DFT results

formula & space group & case & lab value & method & remark & result \\
\hline
CaCdSn$_{2}$O$_{6}$ & R3, #146 & - & - & PBE & - & computed direct band gap 1.857 eV \\
ZrHfSiO$_{6}$ & P2, #3 & at 2 GPa & - & optB88-vdW & doubtful & harmonic mean of the directional hole effective masses 2.342 m_e \\
TaVO5 & Pm & at 1.5 GPa & TaVO5 (Pnma) at ambient pressure: volume 16.19 Å³/atom (diffraction) & PBEsol & - & V/N 12.1 Å³ per atom \\
Zn$_{2}$PI & P3m1, #156 & - & - & PBE+D3(BJ) & - & computed direct band gap 0.809 eV \\
Li$_{2}$PbNb$_{2}$O$_{7}$ & I4/mmm, #139 & - & - & SevenNet-l3i5 (machine-learned potential) & - & E$_{form}$ -2.24 eV atom⁻¹ \\
IrCoNiSi6 & I4mm & at 12 GPa & - & LDA & - & computed E$_{g}$ 0.00 eV \\
hcp W & - & - & W (Im-3m): density 19.3 g/cm³ (bulk) & PBEsol & - & density 19.04 g/cm3; mean nearest-neighbor separation 2.752 Å; unit-cell parameter a 2.752 Å; lattice parameter c 4.889 Å; mean W-site bond distance (CN = 12) 2.834 Å \\
NiSi & Pmmn, #59 & +3.6% isotropic strain within the (001) plane & - & r2SCAN+rVV10 & - & average DOS within approximately ±0.2 eV of the Fermi level 0.280 states/eV per atom; mean Fermi velocity ⟨v$_{F}$⟩ 5.774 10⁵ m/s \\
Ge3Si7 & Cm & +1.2% uniaxial strain along [100] & - & PBE & doubtful & effective mass of electrons 0.26 m_e \\
PbTiTa$_{2}$Se$_{8}$ & Cm, #8 & +0.8% isotropic strain within the (001) plane & - & PBEsol & - & strain energy 0.952 meV atom⁻¹; direction-averaged in-plane stress σ$_{ip}$ (positive for tension) 0.810 GPa \\
L12 TaCo$_{3}$ & - & +3% isotropic strain within the (111) plane & unstrained TaCo3 (Pm-3m): volume 12.36 Å³/atom (diffraction) & CHGNet 0.3.0 (machine-learned potential) & - & V/N 12.4 Å³ per atom \\
Nb$_{2}$Ge$_{3}$C$_{5}$ & R3m, #160 & - & - & PBEsol & - & E$_{form}$ 0.41 eV atom⁻¹ \\